PBEsol+SOC predicts that MnS$_{6}$F$_{2}$ [#12] (remark: not the ground state) has a net magnetization of 0.6 μ_B/atom.
PBEsol+DMFT predicts that N replacing C (N_C) in MgLa2MnC [No. 123] (1 out of 6) has a max. long-lived d moment (PM state) of 3.169 μB and a maximum short-time (τ = 0) d-shell moment of 3.430 μB.
HSE06 predicts that the neutral strontium vacancy (5-fold site) in Sr$_{2}$HgP$_{2}$ [#36] (30-atom cell, μ$_{i}$ = μ$_{i}$(pure element)) (remark: doubtful: it includes the strain energy of another functional's geometry) has an energy of formation of 5.1 eV.
LDA gives the YAgSSe(100) surface [#4] (d$_{slab}$ = 12.5 Å) (remark: doubtful: it includes the strain energy of another functional's geometry) a surface formation energy of 0.6 J/m2.
HSE06 predicts that monoclinic AlNbO$_{4}$ has a theoretical maximum gap around the Fermi energy of 5.227 eV and a theoretical HOMO-LUMO energy gap ΔE$_{HL}$ of 5.227 eV.
PBEsol predicts that Na2TeF6 [P312] (remark: doubtful) has a mean NN distance of 2.141 Å, a lattice parameter along the a axis of 5.780 Å and a lattice constant c of 4.776 Å.
PBEsol gives tellurium at the arsenic position (site 5 of 6) in Ga$_{2}$AlB$_{3}$As$_{6}$ [#1] (on 1 of 24 sublattice sites) (remark: doubtful: it relaxed to a cell whose proportions differ from the given one's by over 8%) a substitution energy E$_{sub}$ of 1.3 eV.
optB88-vdW gives the Mn$_{2}$CuAs$_{2}$O$_{8}$(001) surface [#2] (d$_{slab}$ = 18.5 Å) (remark: doubtful: it includes the strain energy of another functional's geometry) a surface formation energy of 0.6 J/m2.
HSE06+D3 predicts that a 2D sheet of AuHS [#39] (3L) has a theoretical E$_{gap}$ of 3.0 eV.
HSE06 predicts that Pt3Ag2 [P-3m1] has a theoretical E$_{gap}$ of 0.0 eV.
HSE06 gives the Ta$_{2}$Nb$_{5}$(110) surface [#139] (d$_{slab}$ = 4.6 Å) a theoretical E$_{gap}$ of 0.0 eV.
r²SCAN predicts that bromine at the arsenic position in chalcopyrite ZnSiAs$_{2}$ (on 1 of 16 sublattice sites) has a lattice parameter along the a axis of 5.609 Å, a lattice constant c of 11.12 Å, an average of the 4 shortest interatomic distances from the doping site of 2.728 Å and a ΔV$_{atom}$/V$_{atom}$ of 1.833 %.
LDA predicts that the Cu$_{2}$HgGeSSe$_{3}$(010) surface [#8] (d$_{slab}$ = 16.1 Å) has an ionisation energy of 5.3 eV.
r²SCAN+rVV10 gives Zr$_{2}$Ni$_{3}$Ir [#166] (remark: doubtful: it includes the strain energy of another functional's geometry) a formation energy from the elements of -0.6 eV per atom.
r²SCAN gives Pb substituting for Ga in Co3GaAl2 [P4/mmm] (1 in 4) a mean density of states in a window of roughly ±0.4 eV centred on E$_{F}$ of 0.426 states/eV per atom, a spin polarization around the Fermi energy of 18.39 %, a total spin moment m$_{s}$ of the cell of 4.162 μB and a largest atomic spin magnetic moment of 0.691 μB.
GAM gives bismuth at the magnesium position in MgLaNO [#29] (on 1 of 8 sublattice sites) (remark: doubtful: it includes the strain energy of another functional's geometry) a substitution energy E$_{sub}$ of 4.4 eV.
PBEsol predicts that the LiSn$_{3}$BiTe$_{5}$(11$\bar{2}$0) surface [#160] (d$_{slab}$ = 8.8 Å) has an E$_{vac}$ − E$_{CBM}$ of 4.0 eV.
BLYP gives the Ti$_{6}$BP$_{2}$(10$\bar{1}$0) surface [#189] (d$_{slab}$ = 5.6 Å) a mean density of states in a window of roughly ±0.2 eV centred on E$_{F}$ of 1.403 states/eV per atom.
r²SCAN gives Au$_{2}$PdCu$_{3}$ [#123] a cell volume per atom of 14 Å³/atom.
PET-OMat-S (machine-learned potential) predicts that YTi$_{2}$Ga$_{2}$ [#139] has a Voigt–Reuss–Hill shear modulus of 31.17 GPa, a Young's modulus E in the Hill approximation of 82.72 GPa, a C11 of 91.04 GPa, a C12 of 73.28 GPa, a C13 of 60.03 GPa and a C33 of 162.2 GPa.
r²SCAN+D3(BJ) gives the Y$_{3}$Zn$_{2}$Si$_{4}$(110) surface [#12] (d$_{slab}$ = 11.3 Å) a mean density of states in a window of roughly ±0.2 eV centred on E$_{F}$ of 0.393 states/eV per atom.
OFR2 gives germanium at the silicon position (site 2 of 3) in Ca$_{2}$Pt$_{3}$PdSi$_{4}$ [#21] (on 1 of 12 sublattice sites) (remark: doubtful: it includes the strain energy of another functional's geometry) a substitution energy E$_{sub}$ of 0.4 eV.
PBEsol gives U$_{2}$SbN$_{2}$ [#139] a net magnetization of 0.6 μ_B/atom.
HSE06 predicts that CdHg7S4Se4 [Pm] has a theoretical maximum gap around the Fermi energy of 0.219 eV and a theoretical HOMO-LUMO energy gap ΔE$_{HL}$ of 0.219 eV.
r²SCAN predicts that B substituting for N (site 1 of 2) in Zr7C3N4 [C2/m] (1 in 12) has a mean density of states in a window of roughly ±0.4 eV centred on E$_{F}$ of 0.238 states/eV per atom.
HSE06 gives cobalt at the vanadium position in L12 VRh$_{3}$ (on 1 of 8 sublattice sites) a substitution energy E$_{sub}$ of 1.5 eV.
r²SCAN gives the Cd$_{3}$Zn$_{2}$Te$_{5}$(010) surface [#8] (d$_{slab}$ = 6.7 Å) a theoretical direct band gap of 2.013 eV. As measured, Zn0.40Cd0.60Te (alloy, F-43m) has a band gap of 1.84 eV (film, 4.5 K, exciton photoluminescence plus binding energy).
HISS gives nitrogen at the arsenic position (4-fold site) in AlB$_{4}$P$_{3}$As$_{2}$ [#160] (on 1 of 14 sublattice sites) a theoretical maximum gap around the Fermi energy of 1.069 eV and a theoretical HOMO-LUMO energy gap ΔE$_{HL}$ of 1.069 eV.
PBEsol predicts that MgTiTa [#129] has a cell volume per atom of 19 Å³/atom.
PET-OMat-S+D3(BJ) (machine-learned potential) predicts that a neutral N interstitial in As [P-3m1] (36-atom cell, from the pure elements) (remark: doubtful: it relaxed to a cell whose proportions differ from the given one's by over 8%) has an energy of formation of 1.9 eV.
HSEsol gives the (010) surface of BaCaZn [C2/m] (8.9 Å film) a theoretical E$_{gap}$ of 0.0 eV.
r²SCAN predicts that carbon at the boron position in MoAlB$_{4}$ [#71] (on 1 of 16 sublattice sites) has a lattice parameter along the a axis of 2.953 Å, a b-axis lattice constant of 5.096 Å, a lattice constant c of 6.814 Å, an average of the 3 shortest interatomic distances from the doping site of 1.651 Å and a ΔV$_{atom}$/V$_{atom}$ of -0.093 %.